Simulation summary

| Compound | Symmetry | Case | Functional | Remark | Result | lab value |
|---|---|---|---|---|---|---|
| KRbLi2Te2 | P4mm, #99 | - | HSE06 | - | ρ 3.480 g/cm³; mean nearest-neighbour (NN) spacing 3.104 Å; average bond length from Rb to its 14 closest atoms 3.879 Å; average bond length from K to its 14 closest atoms 3.848 Å | - |
| In2GaAl2As5 | C2/m, #12 | - | r2SCAN | doubtful: the cell and its end members may not have kept one structure | excess enthalpy over a mechanical mixture of C2/m In3Al2As5 and C2/m Ga3Al2As5 8.340 meV per atom | - |
| Ti5In4Al | P4/mmm | - | r2SCAN | - | lattice constant a 2.951 Å; cell length c 21.07 Å; ρ 6.566 g/cm³; mean nearest-neighbour (NN) spacing 2.911 Å; minimum atomic pair distance r_min 2.817 Å | - |
| chalcopyrite zinc tin diphosphide | - | - | SCAN0 | - | calculated widest gap in the density of states around E_F 2.626 eV; calculated E_LUMO − E_HOMO 2.626 eV | band gap = 1.45 eV (chalcopyrite) |
| Ca2Mg4Zn | R-3m, #166 | (0001) slab, 14.8 Å thick layer | HSE06 | - | vacuum work function 3.80 eV | - |
| Y3Sc4InN8 | P-4m2, #115 | neutral missing Sc atom (V_Sc) (site 1 of 3), 32-atom simulation cell | PBEsol | doubtful: the moment doesn't fit the electron count, so bands are partly filled on this k-mesh | net spin magnetic moment per cell 0.688 Bohr magnetons; maximum local spin moment 0.094 Bohr magnetons | - |
| BaCaZnP2 | Cmc2_1, #36 | (100) slab, 8.3 Å thick layer | r2SCAN+rVV10 | - | electron affinity χ 2.42 eV | - |
| Fe3Co6Ni4Pd2 | Cm, #8 | - | r2SCAN | - | net spin moment 1.54 μB/atom | - |
| tristrontium dibismuthide (Sr3Bi2) | R-3, #148 | - | PBEsol | - | bulk elastic modulus 29 GPa | - |
| La2Ni2Au | Cmmm, #65 | - | r2SCAN | - | V/N 21.4 Å³/atom | - |
| LuNi | Pnma, #62 | - | r2SCAN | - | N(E) within ~0.2 eV of E_F 0.589 states/eV per atom | - |
| Cs2NaMnH6 | P-3m1, #164 | - | MACE-MPA-0 (machine-learned potential) | without LO-TO splitting | maximum zone-center phonon frequency (no LO-TO splitting) 1438 cm⁻¹ | - |
| Na4H4ClF7 | Cm, #8 | - | LDA | doubtful: it includes the strain energy of another functional's geometry | ΔH_f -2.41 eV/atom | - |
| Fe3RhPd2 | Cmmm, #65 | (100) slab, 5.7 Å thick layer | PBEsol | - | net spin moment 1.84 μB/atom | - |
| SnSiGe2 | Pm | neutral Ge vacancy (next to 2 Si and 2 Sn), 32-atom cell, from the pure elements | LAK | doubtful: it includes the strain energy of another functional's geometry | formation energy E_f 2.00 eV | - |
| Ag8In2Sn | C2/m, #12 | - | MGGAC | - | N(E) within ~0.4 eV of E_F 0.268 states/eV per atom | - |
| ordered Cd0.8Hg0.2Se | R3m, #160 | - | Stillinger-Weber (force field) | - | bulk elastic modulus 53 GPa | - |
| laitakarite (Bi4Se3) | - | C replacing Se (C_Se) (3-fold site), 1 of 12 replaced | HISS | doubtful | net spin magnetic moment per cell 0.251 Bohr magnetons; maximum local spin moment 0.048 Bohr magnetons | - |
| Cs4TeHI | I4mm, #107 | neutral Te-on-I antisite (Te_I), 35-atom simulation cell | r2SCAN | - | mean radial shift ⟨Δr⟩ of the defect's first neighbours (negative if inward) -0.085 Å; displacement d_max of the most displaced host atom 0.196 Å | - |
| Pb4SnSSe4 | I4/m, #87 | (100) slab, 14.3 Å thick layer | r2SCAN | - | mean nearest-neighbour (NN) spacing 2.852 Å; slab thickness d between the centres of the outermost atoms 13.41 Å; minimum atomic pair distance r_min 2.734 Å | - |
| La6GaSn2 | P-62m, #189 | (10-10) slab, 14.1 Å thick layer | PET-OMAD-S (machine-learned potential) | - | surface energy per unit area 0.67 J/m^2 | - |
| Cd2Zn3S3Se2 | R3m, #160 | - | r2SCAN | - | calculated widest gap in the density of states around E_F 1.186 eV; calculated E_LUMO − E_HOMO 1.186 eV | - |
| zinc telluride (ZnTe) | F-43m, #216 | Sn replacing Zn (Sn_Zn), 1 of 16 replaced | HSE12s | - | calculated widest gap in the density of states around E_F 1.268 eV; calculated E_LUMO − E_HOMO 1.268 eV | undoped ZnTe (F-43m): band gap = 2.26 eV |
| FeCo5Ga4 | P4/mmm | - | r2SCAN | doubtful | lowest ω_opt(Γ) (< 0 if imaginary) 83.27 cm⁻¹ | - |